First-principles data

Q: What does HSE06 give for beta-O7Si2Y2?
A: The volume is 13.0 Å³/atom.
In the lab, it shows a volume of 12.91 Å³/atom (100 K, diffraction).

Task: estimate the r2SCAN result for PaPt3 (space group P63/mmc).
Answer: volume 18.0 Å³/atom

Q: What does r2SCAN give for NbFeBe (space group Imma)?
A: The volume is 12.4 Å³/atom.

Task: estimate the r2SCAN result for AlAu2BO4 (space group I-4).
Answer: volume 11.1 Å³/atom

Q: What does r2SCAN+U give for Ca12Fe8GeO48Si3Zr8 (space group I-4)?
A: The volume is 12.6 Å³/atom.

Q: What does r2SCAN+rVV10 give for Y3AsTe2 (space group C2/m)?
A: The volume is 27.5 Å³/atom.

Task: estimate the r2SCAN result for Fe5Si3 (space group P63/mcm).
Answer: volume 11.4 Å³/atom
When it is measured, the volume is 11.58 Å³/atom (diffraction).

Task: estimate the r2SCAN+rVV10 result for KSnTe2 (space group I4/mcm).
Answer: volume 34.1 Å³/atom